Computed values

At the PBE+D3(BJ) level, K2BiSbF12 in No. 65 (+3% uniaxial strain along [100]) shows a V/N of 18 Å³ per atom. At the CHGNet 0.3.0 (machine-learned potential) level, GaAlN2 in P3m1 (+0.5% biaxial strain in the (0001) plane) shows a V/N of 11 Å³ per atom. At the SevenNet-0 (machine-learned potential) level, Li6In5Sn in No. 156 shows a V/N of 21 Å³ per atom. At the DFT-PBE level, NbMnP in Pnma shows a V/N of 13 Å³ per atom. According to DFT (LDA), Hf2Ag in No. 139 has a V/N of 19 Å³ per atom. At the DFT-PBEsol level, B2 MgAu in No. 221 shows a V/N of 17 Å³ per atom. Experimentally, MgAu (Pm-3m) has a volume of 17.31 Å³/atom (diffraction). At the DFT (LDA) level, InS in C2/m shows a V/N of 22 Å³ per atom. When InS (Pnnm) is measured, the volume is 23.29 Å³/atom (diffraction). At the DFT-PBE level, barium indium niobate in No. 123 (at 12 GPa) shows a V/N of 14 Å³ per atom. At the MACE-MPA-0 (machine-learned potential) level, GaAl3P3As in No. 25 shows a V/N of 21 Å³ per atom. According to PET-MAD-S 1.6 (machine-learned potential), Si2CGe in Pmn21 (+1.5% biaxial strain in the (001) plane) has a V/N of 15 Å³ per atom. According to DFT-PBEsol, TiMo in No. 166 has a V/N of 16 Å³ per atom. At the DFT-PBE level, rhombohedral antimony in No. 166 shows a V/N of 32 Å³ per atom. As measured, Sb (R-3m) has a volume of 30.21 Å³/atom (299 K, diffraction).